Compound; Space group; System; Theory; Remark; Result; expt.
Ni2W2Si3Ge; P4mm; +1.5% shear strain between [100] and [001]; HSE06; -; calculated band gap 0.0 eV; -
KScBi2O6; R3; R3 order with 38% unlike pairs; sX-LDA; -; calculated band gap 1.9 eV; -
ε-FeSi; P213; at 8 GPa; PBEsol; without LO-TO splitting; highest zone-center phonon 504 cm-1; FeSi (cubic B20, P213) at ambient pressure: highest zone-centre phonon = 454 cm⁻¹ (single crystal, 4 K, far-infrared reflectivity)
Mg2ZnAs2; Ibam; +3% [001] uniaxial strain, lateral dimensions fixed; HSE06; doubtful: the gap is so narrow that the bands may be crossed or inverted; calculated band gap 0.1 eV; -
ZnGeF6; P-31c; -; OFR2; -; calculated smallest direct gap 4.525 eV; -
InB4N2As3; R3m; -; LDA; -; density of states within about 0.2 eV of the Fermi level 0.111 states/eV per atom; -
Y3RuZn3Ge2; P-62m; -; optB86b-vdW; -; density of states within about 0.2 eV of the Fermi level 0.483 states/eV per atom; -
Cu2HgSnSSe3; Amm2; -; PET-OMat-S (machine-learned potential); -; volume 25 Å³/atom; -
Hf2Ga3Si; Fddd; -; SevenNet-0 (machine-learned potential); -; lowest optical phonon at the zone centre (negative if imaginary) 37.20 cm⁻¹; -
Sc3Pd2Hg; P4/mmm; constrained to the Sc3Cu2Hg lattice; HSE06; -; calculated band gap 0.0 eV; -
Co2CuAl; P4/mmm; -; PBEsol; -; magnetic moment 0.5 μB/atom; -
Au3AsSe4; P-43m; -; MACE-MPA-0 (machine-learned potential); -; volume 27 Å³/atom; -